DFT results

[MACE-MPA-0 (machine-learned potential)] Ni, substitutional Ag dopant, site fraction 1/27: energy of substitution = 1.21 eV
[GLLB-SC] (112̄0)-oriented ordered Hg₀.₅Zn₀.₅S₀.₇₅Se₀.₂₅ surface [P3m1], d_slab = 4.1 Å: calculated E_g (direct) = 3.232 eV
[LDA] ordered Al₀.₅Ga₀.₅As [Cm], neutral As vacancy (site 4 of 4), 36-atom simulation cell: average outward relaxation of the first-neighbor shell around the defect = -0.249 Å, largest atomic shift in the host crystal = 0.464 Å
[RPBE] FeNiB2 [Pmn21], (100) surface, 4.6 Å film (remark: doubtful: it includes the strain energy of another functional's geometry): surface energy γ = 2.69 J m⁻²
[r2SCAN] SiGe5N8 [I-4]: B_0 = 219 GPa
[r2SCAN] Pb4CdSTe4 [R3m], (11-20) surface, 6.6 Å film: average nearest-neighbour interatomic distance = 2.854 Å, slab thickness between the outermost nuclei = 4.672 Å, minimum interatomic distance = 2.643 Å
[PBEsol] In2Ga2P3Bi [Cm]: unit-cell edge length a = 13.86 Å, length of lattice vector b = 4.090 Å, c-axis length = 7.231 Å, theoretical density = 5.521 g/cm3, average nearest-neighbour interatomic distance = 2.459 Å, β angle of the conventional unit cell = 99.98 deg
[PET-OMAD-S (machine-learned potential)] Li [Im-3m]: Hill-averaged shear modulus G_H = 3.24 GPa, polycrystalline Young's modulus (Hill) = 9.00 GPa, elastic tensor component C11 = 13.54 GPa, elastic tensor component C12 = 13.12 GPa, elastic tensor component C44 = 9.83 GPa, ν (Hill average) = 0.387 [lab value: shear modulus = 4 GPa (298 K, Hill average of elastic constants measured by nanoindentation), Young's modulus = 11.4 GPa (β (bcc, A2)), C11 = 13.5 GPa (cubic, single crystal, 298 K, adiabatic), C12 = 11.4 GPa (bcc, 298 K), C44 = 9.6 GPa (single crystal), Poisson's ratio = 0.359 (bcc)]
[PBE] SnGeSiN₄ [P2₁/m]: conduction-band effective mass = 0.26 m0
[HSE06@PBE] wurtzite BP: calculated bandgap energy = 1.67 eV [lab value: BP (F-43m): band gap = 2.0 eV (298 K)]
[PBE] CaPdBr₆ [R3̄], Pt substituting for Pd, site fraction 1/4: unit-cell edge length a = 6.710 Å, c-axis length = 18.55 Å, average nearest-neighbor distance at the 6-coordinate dopant site = 2.511 Å, volume change per atom = 0.217 %
[PBE] goethite (HFeO₂), neutral native H interstitial, 32-atom simulation cell (remark: doubtful: the moment doesn't fit the electron count, so bands are partly filled on this k-mesh): total spin magnetic moment of the cell = 0.685 μ_B, largest local spin magnetic moment μ_spin = 3.763 μ_B
[PBE] BaPd₂PSb [P4mm]: unit-cell edge length a = 4.414 Å, c-axis length = 6.106 Å, theoretical density = 7.021 g/cm3, average nearest-neighbour interatomic distance = 2.713 Å, average distance from Sb to its 5 nearest neighbors = 2.746 Å
[PBE] tetragonal LaC₂ [I4/mmm]: E_form = -0.25 eV/atom [lab value: formation enthalpy = -17 kcal/mol (298 K)]
[PBE] (110)-oriented zinc-blende Si₀.₅Ge₀.₅ surface, 9.8 Å film with H-terminated surfaces: conduction band minimum below the vacuum level = 3.44 eV
[HSEsol] InGaAl2O6 [Cm]: calculated bandgap energy = 4.58 eV
[r2SCAN] Y2In2Al3GaO12 [R3] (remark: doubtful: it includes the strain energy of another functional's geometry): mixing enthalpy with respect to R3 YInGa₂O₆ and R3 YInAl₂O₆ = -1.086 meV/atom
[PBEsol] (112̄0)-oriented ordered In₀.₅Al₀.₅As₀.₅Sb₀.₅ surface [R3m], d_slab = 4.3 Å: conduction band minimum below the vacuum level = 3.70 eV
[MACE-MPA-0 (machine-learned potential)] SnGeBiSb3Te8 [Pm]: Hill-averaged shear modulus G_H = 10.03 GPa, polycrystalline Young's modulus (Hill) = 27.59 GPa, maximum zone-centre vibrational frequency of the computational cell = 141.8 cm-1, mixing enthalpy with respect to Pm Ge₂BiSb₃Te₈ and Pm Sn₂BiSb₃Te₈ = -0.341 meV/atom, ν (Hill average) = 0.376, longitudinal wave velocity of the polycrystalline aggregate = 2.746 km s⁻¹
[PBE] SnGe7 [R3m], Ga substituting for Sn, 1 in 4 (remark: doubtful: it includes the strain energy of another functional's geometry): energy of substitution = -0.33 eV
[PBE+D3] (112̄0)-oriented GaAlO₃ surface [R3c], d_slab = 7.4 Å: conduction band minimum below the vacuum level = 4.89 eV
[PBE] ordered Ba₀.₅Sr₀.₅HfO₃ [Cmmm]: mean atomic volume = 14.5 Å3/atom
[LDA] (100)-oriented NaZnSb surface [P4/nmm], d_slab = 11.0 Å (remark: doubtful: the gap is so narrow that the bands may be crossed or inverted): calculated E_g (direct) = 0.056 eV
[r2SCAN] Pt2Ni2GeSi3 [P4mm], Sb substituting for Si (next to 4 Ge, 5 Ni and 1 Pt), under -2% of biaxial strain in the (001) plane, 1 in 12: electronic density of states near the Fermi level (within about 0.4 eV) = 0.322 states/eV per atom